Computed values

Formula  Symmetry  Case  Method  Volume [A^3/atom]  lab value
In$_6$NP$_4$As  R3  -  DFT-LDA  23.3  -
MoWGe$_4$  Cmmm  -  r2SCAN meta-GGA  15.0  -
Ag$_2$MnInO$_4$  C2/m  -  DFT (PBEsol)  13.3  -
rutile-type RuO$_2$  -  -  HSE06 hybrid DFT  10.2  volume = 10.46 Å³/atom (diffraction)
RbPbSbCl$_6$  P312  -  HSE06 hybrid DFT  36.7  -
Nb$_4$W$_2$Mo$_3$  P$\bar{3}$m1  -  MACE-MPA-0 (machine-learned potential)  16.8  -
K3VSe4  I-43m  -  DFT (PBEsol)  30.1  -
Y2LuCd3  P-3m1  -  r2SCAN meta-GGA  25.5  -
YScSbAsO$_8$  I$\bar{4}$m2  -  DFT-LDA  12.6  -
AuInSn  P6$_3$mc  -  AM05  23.7  -
Ag$_2$MgSiO$_4$  C2/m  -  DFT (PBEsol)  11.1  -
CrB-type CaSi  Cmcm  under uniaxial strain of -1% in the [100] direction  DFT-LDA  22.1  unstrained CaSi (Cmcm): volume = 24.22 Å³/atom (diffraction)
HgPbSn$_2$S$_3$Se  Pm  -  DFT (PBEsol)  24.5  -
Sc2SiSe  R-3m  -  optB88-vdW  20.6  -
LaSeF  P6$_3$/mmc  -  AM05  20.8  -
IrNiCuAl3  P4mm  -  AM05  12.6  -
2H-ScCuO$_2$  -  under uniaxial strain of -3% in the [1$\bar{1}$00] direction  DFT-LDA  12.0  unstrained ScCuO2 (P63/mmc): volume = 12.74 Å³/atom (290 K, diffraction)
K$_4$Na$_2$AsBi  P$\bar{6}$m2  -  GAM  39.4  -
Ta$_2$NbRu  Fm$\bar{3}$m  -  DFT (PBEsol)  16.3  -
TiSiC$_2$  P6$_3$mc  (10$\bar{1}$0) plane strained biaxially by -3%  r2SCAN meta-GGA  11.2  -
MgSnCl$_6$  R$\bar{3}$  -  r²SCAN+D3(BJ)  23.2  -
MoWAl$_4$  Cmmm  -  HSE06 hybrid DFT  15.2  -
SrPdAl$_3$  Fmm2  -  SCAN+rVV10  20.5  -
LiRu2B2  P4/mbm  -  AM05  9.4  -
A15 Nb$_3$Si  Pm$\bar{3}$n  -  r²SCAN+rVV10  16.5  Nb3Si (Pm-3m): volume = 18.79 Å³/atom (diffraction)
InGa$_3$PSb$_2$As  Pmm2  under uniaxial strain of -2% in the [001] direction  DFT (PBEsol)  26.0  -
Cd$_6$Te$_5$Se  Cm  (010) plane strained biaxially by +1.5%  MACE-MPA-0 (machine-learned potential)  36.2  -
In2Al5As4Sb3  R3m  -  PET-OMat-S (machine-learned potential)  27.9  -
Li$_2$TlAs  Fm$\bar{3}$m  -  DFT-LDA  17.4  -
Ba$_3$MgN  Pm$\bar{3}$m  -  r²SCAN+D3(BJ)  35.8  -
CaS$_2$  C2/c  -  DFT (PBEsol)  21.4  -
stannite Cu$_2$ZnGeSe$_4$  -  -  CHGNet 0.3.0+D3(BJ) (machine-learned potential)  21.4  volume = 21.73 Å³/atom (diffraction)